Computed values

formula  space group  theory  volume [Å³ per atom]  experiment
monoclinic Tb3Si2S8I  C2/c, No. 15  DFT (r2SCAN)  22.6  volume = 22.37 Å³/atom (diffraction)
triclinic Ba11Nb6S28  P1, No. 1  r2SCAN+rVV10  25.5  -
trigonal HfTiCAs  P-3m1, No. 164  DFT (r2SCAN)  14.6  -
orthorhombic Sc3CoAl5  Amm2, No. 38  DFT (r2SCAN)  17.6  -
ScZnGa  Imm2  DFT (r2SCAN)  17.3  -
triclinic C14H18ClN3O4  P-1, No. 2  r2SCAN+rVV10  9.0  -
rhombohedral SmFe3(BO3)4  R32, No. 155  r2SCAN+U  10.1  volume = 10.03 Å³/atom (293 K, diffraction)
monoclinic Sr2AgIn2  C2/m, No. 12  DFT (r2SCAN)  31.0  -
monoclinic Ag2W2O7  C2/m, No. 12  DFT (r2SCAN)  15.9  Ag2W2O7 (P-1): volume = 13.88 Å³/atom (diffraction)
monoclinic Ca(N2H4)2(BH4)2  C2/m, No. 12  r2SCAN+rVV10  7.8  -
C8H12FNO4S  P-1  r2SCAN+rVV10  8.8  -
rhombohedral HoAl3(BO3)4  R32, No. 155  DFT (r2SCAN)  8.9  volume = 9.00 Å³/atom (100 K, diffraction)
tetragonal Mg6CoVO8  P4/mmm, No. 123  r2SCAN+U  9.5  -
tetragonal SrZnBr4  I4_1/a, No. 88  r2SCAN+rVV10  29.5  -
hexagonal BaTcH9  P6_3/mmc, No. 194  DFT (r2SCAN)  10.3  -
triclinic C20H13IO2S  P-1, No. 2  r2SCAN+rVV10  10.9  -